Calculated properties

crystal	symmetry	measured	theory	atomic volume [Å³ per atom]
tetragonal Al5P4Sb	No. 82	-	GFN1-xTB (tight binding)	21.9
B2 CoFe	No. 221	volume 11.66 Å³/atom (diffraction)	PET-OMat-S (machine-learned potential)	11.5
K3Ta2BiO9	P-3m1	-	optB88-vdW	13.6
antifluorite Li2Te	Fm-3m	volume 22.93 Å³/atom (diffraction)	rev-vdW-DF2	22.7